Calculated properties

We ran PET-OMAD-S (machine-learned potential) on monoclinic CdMgS₂Te₂Zn₂ (P2) and found that its transverse acoustic velocity v_T in polycrystalline form is 2.026 km/s and its Debye temperature (elastic) is 229.2 K. We ran r²SCAN on orthorhombic Al₅Bi₃Se₃ (Pmm2) and found that its computed lowest direct band-gap energy E_dir is 0.333 eV. We ran GGA-PBEsol on tetragonal AlBa₂ClO₃ (P4/nmm) and found that its ε_s is 15. We ran GGA-PBEsol on rhombohedral Cd₂CoMgO₄ (R3m) (remark: not the ground state) and found that its mean atomic volume is 14 Å³ per atom. When tetragonal CoMo (P4/mmm) ((001) biaxial strain, ε = +2%) is calculated with HSE, the min. optical phonon freq. at Γ (imag. as negative) is 165.4 cm-1. When cubic KLiO₆Ta₂ (Fm-3m) is calculated with DD-RSH-CAM, the computed energy gap is 4.6 eV. We ran PET-OMAD-S (machine-learned potential) on orthorhombic Cd₂HgSeTe₂ (Imm2) and found that its Voigt–Reuss–Hill shear modulus is 13.62 GPa, its Young's modulus (Voigt–Reuss–Hill average) is 36.97 GPa, its isotropic Poisson ratio (VRH) is 0.357, its longitudinal wave velocity of the polycrystalline aggregate is 3.070 km/s, its transverse acoustic velocity v_T in polycrystalline form is 1.447 km/s and its Debye temperature (elastic) is 152.2 K. We ran HSE12 on trigonal As₄CaMg₅ (P-3m1) (under biaxial strain of -4.5% in the (10-10) plane, other dimensions fixed) and found that its computed lowest direct band-gap energy E_dir is 2.575 eV, its strain energy per atom is 40.82 meV/atom and its mean biaxial stress (tension positive) is -7.234 GPa. We ran PET-OMat-S (machine-learned potential) on trigonal CdS₄Se₄Zn₇ (P3m1) and found that its mean atomic volume is 23 Å³ per atom. We ran r²SCAN+rVV10 on trigonal Mo₃NbSe₂Te₆ (P3m1) and found that its total magnetic moment per atom is 0.1 μB per atom. We ran mBEEF on HfTiNbCu (P4mm) and found that its D(E) averaged from about 0.2 eV below to about 0.2 eV above E_F is 1.087 states/eV per atom and its average Fermi velocity is 3.440 10⁵ m/s. When tetragonal GaHgKSe₄Zn (I-4) is calculated with HSE, the calculated density is 5.012 g/cm³, the average nearest-neighbor distance is 2.558 Å, the unit-cell parameter a is 5.909 Å, the cell length c is 13.11 Å, the average bond length from Zn to its 4 closest atoms is 2.523 Å and the average bond length from Hg to its 4 closest atoms is 2.716 Å. We ran GGA-PBEsol on Ge7Sn9 (P3m1) (remark: doubtful; metallic, and in good metals electrons carry most of the heat; the lattice part leaves out scattering by electrons, so may be too high) and found that its mean phonon thermal conductivity κ_ph at a temperature of 300 K is 10.84 W/mK, its basal-plane (⊥ c) lattice thermal conductivity at T = 300 K is 12.09 W/mK and its average lattice thermal conductivity of the isotopically pure crystal at 300 K is 11.39 W/mK. When orthorhombic Ca₈N₂P₂SeTe (Amm2) is calculated with TASK, the computed energy gap is 1.8 eV. When monoclinic HgMg₃S₃Se (Cm) is calculated with DD-r²SCANH, the computed energy gap is 3.2 eV. When Al2SSe2 (Cm) is calculated with SevenNet-0 (machine-learned potential), the mean atomic volume is 25 Å³ per atom. When monoclinic AgGaTe₃Zn (Cm) is calculated with r²SCAN, the calculated density is 5.768 g/cm³, the average nearest-neighbor distance is 2.644 Å, the unit-cell parameter a is 14.56 Å, the unit cell dimension b is 4.356 Å, the cell length c is 6.299 Å and the angle between the a and c axes of the conventional cell is 115.6 deg. When tetragonal Heusler FeRh₂Sn is calculated with GGA-PBEsol, the D(E) averaged from about 0.4 eV below to about 0.4 eV above E_F is 0.827 states/eV per atom, the spin polarization near E_F is -59.74 % and the max. atomic spin moment m_s is 3.105 μ_B. When monoclinic BeCdTe₃Zn (Cc) is calculated with HSE, the ΔE_f is -0.5 eV/atom. We ran WC on tetragonal AlNaS₂ (I-4m2) and found that its computed lowest direct band-gap energy E_dir is 2.801 eV. When InGa3As3N (Pm) is calculated with GGA-PBEsol, the min. optical phonon freq. at Γ (imag. as negative) is 50.00 cm-1. When trigonal CdO₆PbTe (P312) is calculated with MS0, the ΔE_f is -1.1 eV/atom. When rhombohedral O₆Pb₃Si (R-3) is calculated with GGA-PBEsol, the min. optical phonon freq. at Γ (imag. as negative) is 81.25 cm-1. We ran rev-vdW-DF2 on tetragonal Hf₂Rh (I4/mcm) and found that its D(E) averaged from about 0.2 eV below to about 0.2 eV above E_F is 1.164 states/eV per atom. We ran r²SCAN on hexagonal Al₂HfPt₄Y (P-6m2) and found that its e-ph resistivity at 300 K (I ∥ ab) is 16.64 μΩ·cm, its e-ph resistivity at 300 K (I ∥ c) is 53.41 μΩ·cm, its total EPC strength λ is 0.385 and its mean free path l_e of conduction electrons at 300 K is 7.601 nm. When monoclinic Li₂O₄PbRb₂ (C2/m) is calculated with r²SCAN, the unit-cell parameter a is 12.33 Å, the unit cell dimension b is 3.431 Å, the cell length c is 6.503 Å, the calculated density is 5.827 g/cm³, the average nearest-neighbor distance is 2.199 Å and the angle between the a and c axes of the conventional cell is 109.2 deg. Experiment gives AgAlO2 (3-layer polytype, R-3m) a highest zone-centre phonon of 711 cm⁻¹ (powder, Raman). When 2H delafossite AgAlO₂ is calculated with GGA-PBEsol (remark: without LO-TO splitting), the maximum zone-center phonon frequency (no LO-TO splitting) is 782 cm-1. When triclinic F₅ScSr (P-1) is calculated with HLE17 (remark: doubtful), the CBM effective mass is 5.86 m0. We ran PET-MAD-S 1.6 (machine-learned potential) on rhombohedral Au₆Nb₂Ta (R-3m) (6 GPa) and found that its mean atomic volume is 17 Å³ per atom. When rhombohedral CKO₃ (R-3c) is calculated with HSE, the elastic tensor component C44 is 7.51 GPa, the isotropic Poisson ratio (VRH) is 0.360, the longitudinal wave velocity of the polycrystalline aggregate is 3.601 km/s, the transverse acoustic velocity v_T in polycrystalline form is 1.683 km/s and the Debye temperature (elastic) is 214.5 K. Experiment gives LaSi (Pnma) a = 8.38, b = 3.99, c = 6.02 Å (diffraction, on the paper's own axes) and a density of 5.386 g/cm³ (orthorhombic, X-ray density). We ran GGA-PBEsol on FeB-type LaSi and found that its unit-cell parameter a is 8.356 Å, its unit cell dimension b is 3.963 Å, its cell length c is 5.983 Å, its calculated density is 5.599 g/cm³ and its average nearest-neighbor distance is 2.801 Å. In the lab, unstrained CSi (24-layer polytype, R3m) shows a volume of 10.37 Å³/atom (diffraction). When orthorhombic CSi (Cmmm) ((001) biaxial strain, ε = +0.8%) is calculated with PET-OMat-S+D3(BJ) (machine-learned potential), the mean atomic volume is 15 Å³ per atom.